Calculated properties

Al2O3 (space group R-3), +2% uniaxial strain along [0001] / DFT-r2SCAN / m_e* 0.40 mₑ
ZrSiO4 (space group No. 109), on the lattice of GeSiO4 / vdW-DF2 / calculated lowest direct bandgap 3.445 eV
MgZn2Te3 (space group Imm2) / HSE06+D3(BJ)-ATM / calculated energy band gap 2.51 eV
CuCrTiSe4 (space group No. 46) / DFT-PBEsol / mean atomic volume 19.7 Å³/atom
YInAlN3 (space group No. 4) / DFT-PBE / mean atomic volume 14.5 Å³/atom
thortveitite-type Y2Si2O7, +3% biaxial strain in the (001) plane / DFT-PBEsol / mean atomic volume 13.3 Å³/atom; vs expt.: unstrained Y2Si2O7 (C2/m): volume 12.91 Å³/atom (100 K, diffraction)
Hf2ZrTiO8 (space group No. 111), -3% biaxial strain in the (001) plane / DFT-PBE / calculated energy band gap 3.26 eV
RuMo3Si8 (space group No. 65), -1% uniaxial strain along [010] / DFT-PBEsol / maximum first-shell Si–neighbour separation r_max 2.578 Å / average lateral strain 0.291 %
MoS2, two-dimensional crystal, -1.2% biaxial strain in its plane / RPBE / CBM depth below vacuum 4.03 eV
WSbO5 (space group No. 62) / DFT-r2SCAN / average DOS within approximately ±0.4 eV of the Fermi level 0.222 states/eV per atom
CoCuSi2 (space group No. 31) / rSCAN / calculated energy band gap 0.00 eV
HfMoSe4 (space group P2/m), on the lattice of HfVSe4 / PBE+D3(BJ) / near-E_F spin polarization -3.09 % / maximum site-projected spin moment 0.281 Bohr magnetons